compound; space group; case; functional; computed band gap [eV]; observed
Li3TaNb2O9; Cmmm; -; HSE06@PBE; 3.71; -
monoclinic GaB₅N₃Sb₃; C2; -; optB88-vdW; 0.47; -
In2SeS; P-6m2; P-6m2 order with 33% unlike pairs; PBE+D3; 0.42; -
tetragonal tantalum zirconium carbide (TaZr₂C₃); I4/mmm; constrained to the TaZr₂N₃ lattice; DFT (PBEsol); 0.00; -
monoclinic zirconium platinum sulfide (ZrPtS₄); P2/m; -; GW (G₀W₀@PBE); 1.25; -
tetragonal tantalum oxide (Ta₂O₅); I4/mmm; -; HSE06@PBE; 3.48; Ta2O5 (Amm2): band gap 4.0 eV (powder, diffuse reflectance)
CoNiGeSi; P4mm; +3% biaxial strain in the (100) plane; DFT-LDA; 0.00; -
monoclinic InNbS₂Se₂; Pm; -; revTPSS; 0.00; -